Simulation summary

Q: What does PBEsol+D3 give for CuInSSe (I2$_{1}$2$_{1}$2$_{1}$)?
A: The calculated band gap is 0.00 eV.
Measurements on CuInSSe (alloy, I-42d) find a band gap of 1.2 eV.

Task: estimate the PBE result for Mn$_{2}$Cu$_{9}$Bi$_{3}$ (Amm2).
Answer: magnetic moment 0.56 μB/atom

Q: What does r2SCAN give for FeSb$_{2}$ (iron diantimonide) (Pnnm)?
A: The volume is 19.8 Å³/atom.
In the lab, FeSb2 (Pnnm) shows a volume of 20.32 Å³/atom (diffraction).

Task: estimate the rev-vdW-DF2 result for Ge$_{2}$Sc$_{2}$Se$_{5}$ (P$\bar{3}$m1).
Answer: volume 23.5 Å³/atom

Q: What does r2SCAN+D3(BJ) give for W3NbS4Te4 (P3m1)?
A: The formation energy is -0.56 eV/atom.

Q: What does PBEsol give for SrCaSn$_{2}$O$_{6}$ (I$\bar{4}$2m)?
A: The density is 5.933 g/cm³, the mean distance to the nearest neighbour is 2.145 Å, the lattice constant a is 5.609 Å, the lattice constant c is 8.204 Å and the mean distance from the Sn site to its 6 nearest neighbours is 2.055 Å.

Task: estimate the PET-OMat-S (machine-learned potential) result for SnGeSi14 (P-42m).
Answer: elastic constant C44 66.97 GPa, Poisson's ratio (Hill average) 0.219, Vickers hardness (empirical estimate) 8.398 GPa, longitudinal speed of sound in a polycrystal 7.384 km/s, transverse speed of sound in a polycrystal 4.428 km/s and elastic Debye temperature 525.4 K

Q: What does LDA give for antiperovskite Fe$_{3}$RhN (biaxially strained by +0.5% in the (001) plane)?
A: The magnetic moment is 1.62 μB/atom.
As measured, unstrained Fe3RhN (Pm-3m) has a net moment of 1.66 μB/atom (from the saturation magnetisation).

Q: What does PBEsol give for a freestanding sheet of SnTaSe$_{4}$?
A: The density of states within about 0.2 eV of the Fermi level is 0.448 states/eV per atom.

Q: What does PBE give for BaCaTi$_{2}$O$_{6}$ (Amm2)?
A: The formation energy is -3.07 eV/atom.

Task: estimate the RPBE result for dolomite-type BaB$_{2}$TiO$_{6}$ (remark: doubtful: it includes the strain energy of another functional's geometry).
Answer: formation energy -2.68 eV/atom

Task: estimate the SCAN result for BaSrTi2O6 (Fm-3m).
Answer: calculated band gap 2.26 eV
As measured, BaSrTi2O6 (alloy, Pm-3m) has a band gap of 3.46 eV (film, optical absorption edge).

Task: estimate the MACE-MPA-0 (machine-learned potential) result for SnHfSiO$_{6}$ (P222$_{1}$) (ordered, space group P2221, 100% unlike pairs).
Answer: formation energy -2.60 eV/atom

Task: estimate the LAK result for CsRbPb$_{2}$Br$_{6}$ (P4/mmm).
Answer: electron effective mass 0.25 m_e

Task: estimate the r2SCAN result for PaN (protactinium nitride) (P6$_{3}$/mmc) (remark: doubtful).
Answer: mean Fermi velocity 2.948 10⁵ m/s

Q: What does PBEsol give for Mg$_{2}$SnGeN$_{4}$ (Pc) (uniaxially strained by +1% along [001])?
A: The lattice constant a is 5.341 Å, the lattice constant b is 5.695 Å, the lattice constant c is 8.668 Å, the density is 4.771 g/cm³, the mean distance to the nearest neighbour is 1.945 Å and the shortest distance from Mg to its first shell of neighbours is 2.063 Å.